Formula & Space group & System & Method & Result & experimental value \\
\hline
La3CuO5Cl & P4/nmm & - & r2SCAN+rVV10 & maximum local magnetic moment 0.48 Bohr magnetons; magnetization 0.00 T; lowest energy among non-FM spin configurations, referenced to FM -41 meV per magnetic atom & - \\
Ti2VCo6Ge3 & I4/mmm & - & DFT-r2SCAN & ρ 8.24 g/cm³; energy above the convex hull of competing phases 7 meV/atom; cohesive energy of the solid 4.93 eV/atom; total density of states (TDOS) at E$_F$ 0.19 per eV per atom & - \\
Mn$_3$Te$_2$Se$_4$ & P3m1, No. 156 & - & r2SCAN+rVV10 & maximum local magnetic moment 3.47 Bohr magnetons; magnetization 0.53 T; spin polarization ratio at the Fermi energy (absolute value) 67 %; lowest energy among non-FM spin configurations, referenced to FM 13 meV per magnetic atom & - \\
BeOsLu & P6$_3$/mmc, No. 194 & - & DFT-r2SCAN & formation energy from the elements -0.15 eV/atom & - \\
LuBaCsI$_6$ & P312, No. 149 & - & DFT-PBE & formation energy from the elements -1.56 eV/atom & - \\
Mg3Pt5O8 & P-4m2 & - & DFT-r2SCAN & volume per atom 11.7 Å³ per atom & - \\
Y$_2$O$_2$S & P6$_3$/mmc, No. 194 & - & DFT-r2SCAN & volume per atom 16.5 Å³ per atom & - \\
FeCoCsO$_4$ & I$\bar{4}$, No. 82 & - & r2SCAN+U+rVV10 & maximum local magnetic moment 3.50 Bohr magnetons; magnetization 0.00 T; lowest energy among non-FM spin configurations, referenced to FM -613 meV per magnetic atom & - \\
Re$_3$Se$_4$Br & P$\bar{1}$, No. 2 & start: r²SCAN & G0W0@r2SCAN & minimum direct G0W0 band gap (r2SCAN starting point) 2.03 eV; E$_g$,dir − E$_g$ (G0W0 on r2SCAN) 0.21 eV & - \\
KC$_4$N$_3$ & P$\bar{1}$, No. 2 & - & DFT-r2SCAN & ρ 1.50 g/cm³; energy above the convex hull of competing phases 278 meV/atom; cohesive energy of the solid 5.62 eV/atom & - \\
PbBa$_8$Ge$_3$ & Pm, No. 6 & - & r2SCAN+rVV10 & formation energy from the elements -0.68 eV/atom & - \\
Pd$_3$Ba$_2$O$_4$Cl$_2$ & I4/mmm, No. 139 & - & DFT-HSE06 & calculated E$_g$ 0.30 eV & - \\
thiospinel Rh$_2$CoS$_4$ & Fd$\bar{3}$m, No. 227 & transition: Néel & r2SCAN fit to orders, Monte Carlo & Néel temperature from energy mapping 319 K & Néel temperature = 400 K (spinel) \\
FeCrB$_2$O$_6$ & R$\bar{3}$, No. 148 & - & r2SCAN+U & formation energy from the elements -2.37 eV/atom & - \\
AgAuS & I41/amd & - & DFT-HSE06 & calculated minimum direct band gap 2.70 eV & - \\
CsFeO2 & I-42d & transition: Néel & PBE force theorem, mean field & Néel point from molecular-field theory with force-theorem exchange constants 2507 K & - \\
ZrSiTe & P4/nmm & - & DFT-r2SCAN & total magnetic moment per atom 0.00 μ_B/atom & - \\
Sr$_2$As$_2$O$_3$Se$_2$ & C2, No. 5 & - & DFT-HSE06 & calculated E$_g$ 2.73 eV & - \\
MnFeGe2 & P21 & - & DFT-r2SCAN & ρ 7.81 g/cm³; energy above the convex hull of competing phases 135 meV/atom; cohesive energy of the solid 3.90 eV/atom; total density of states (TDOS) at E$_F$ 0.46 per eV per atom & - \\
Co2(OH)3Cl & R-3m & - & PBEsol+DMFT at 600 K & relative DMFT spectral weight of the magnetic ions at the poorer gap edge (taken as 0 for no gap or a gap set by a wide band) 81 %; average long-lived magnetic moment of the Co atoms from DMFT 2.9 Bohr magnetons & - \\
Ba2CrRuO6 & Fm-3m & start: r²SCAN & spin-polarised G0W0@r2SCAN & lowest empty d level relative to the conduction band minimum (G0W0 on top of r²SCAN) 0.00 eV & - \\
VNi2 & Cmcm & - & DFT-r2SCAN & ρ 8.31 g/cm³; energy above the convex hull of competing phases -5 meV/atom; cohesive energy of the solid 4.88 eV/atom; total density of states (TDOS) at E$_F$ 0.72 per eV per atom & - \\
TmFeNi3B4 & Pmm2 & - & DFT-PBE & compression modulus 218 GPa & - \\
NbReTe & F-43m & - & DFT-HSE06 & calculated E$_g$ 0.58 eV & - \\
IrMgBiNaO$_6$ & P2$_1$, No. 4 & - & DFT-r2SCAN & formation energy from the elements -1.54 eV/atom & - \\
HgPt$_2$Sr$_2$ & Immm, No. 71 & - & DFT-r2SCAN & total magnetic moment per atom 0.00 μ_B/atom & - \\
ThNiSn & F-43m & - & DFT-r2SCAN & volume per atom 23.5 Å³ per atom & volume = 23.35 Å³/atom (diffraction) \\
ThSbTe & I4/mmm, No. 139 & - & r2SCAN+rVV10 & total magnetic moment per atom 0.00 μ_B/atom & - \\
ThCu$_2$BaSe$_4$ & P$\bar{3}$m1, No. 164 & - & DFT-r2SCAN & ε$_∞$ (r2SCAN) 8.99 & - \\
AcAlI & P-3m1 & - & rev-vdW-DF2 & ρ 5.91 g/cm³; energy above the convex hull of competing phases -2 meV/atom; total density of states (TDOS) at E$_F$ 0.67 per eV per atom & - \\
Y$_2$Ca$_2$Te$_5$ & R$\bar{3}$m, No. 166 & - & r2SCAN+rVV10 & calculated difference between the minimum direct gap and the fundamental band gap of the freestanding monolayer 0.61 eV; single-layer E$_{vac}$ − E$_{VBM}$ (E$_{vac}$ − E$_F$ for a metal) 6.44 eV; work function difference ΔΦ between the two faces of a free-standing layer 0.00 eV; calculated band gap shift of the free-standing single layer relative to the bulk 0.28 eV; total magnetic moment per area of an isolated single layer 0 μB per nm² & - \\
ThSrN$_4$ & C2/m, No. 12 & - & DFT-r2SCAN & volume per atom 14.2 Å³ per atom & - \\